r2SCAN+rVV10 run on Ga₄GeC₄ [P6₃mc, hexagonal] finished: cell volume per atom = 12.2 Å³ per atom
r2SCAN meta-GGA run on Ca₃BN₃ [P4/mmm, tetragonal] finished: cell volume per atom = 14.6 Å³ per atom; vs measured: volume 14.78 Å³/atom (diffraction)
HSEsol run on Al₇Ga₈InAg₁₆Se₃₂ [I-4, tetragonal] finished: cell volume per atom = 24.3 Å³ per atom
r2SCAN meta-GGA run on Ta₃₂CaBa₇O₈₈ [P312, trigonal] finished: cell volume per atom = 13.4 Å³ per atom
r2SCAN meta-GGA run on SrAgSb [P63/mmc] finished: cell volume per atom = 28.6 Å³ per atom; vs measured: volume 27.93 Å³/atom (diffraction)
r2SCAN meta-GGA run on Ga4Ge2O8(OH)F3 [Pc] finished: cell volume per atom = 10.4 Å³ per atom
r2SCAN+rVV10 run on AlMnNi₂ [Fm-3m, cubic] finished: cell volume per atom = 11.9 Å³ per atom
r2SCAN meta-GGA run on Mg2ZnS3 [Cc] finished: cell volume per atom = 21.6 Å³ per atom
r2SCAN+rVV10 run on SnZnCu₂Te₂Se₂ [C2, monoclinic] finished: cell volume per atom = 25.4 Å³ per atom
r2SCAN+U run on Ca2MnZrO6 [P21/c] finished: cell volume per atom = 11.6 Å³ per atom
r2SCANh run on Y12Bi3PaO28 [C2/m] finished: cell volume per atom = 13.8 Å³ per atom
r2SCAN meta-GGA run on Ca₄Sr₂N₃Cl₃ [P-3m1, trigonal] finished: cell volume per atom = 20.2 Å³ per atom
r2SCAN+rVV10 run on Lu₄Sr₃O₉ [R-3, rhombohedral] finished: cell volume per atom = 15.2 Å³ per atom
r2SCAN meta-GGA run on CuPd₄Sb [Cmmm, orthorhombic] finished: cell volume per atom = 15.3 Å³ per atom
r2SCAN+rVV10 run on HgBi₄Se₇ [C2/m, monoclinic] finished: cell volume per atom = 28.5 Å³ per atom
r2SCAN+rVV10 run on Y₂OBr₂ [P-3m1, trigonal] finished: cell volume per atom = 22.0 Å³ per atom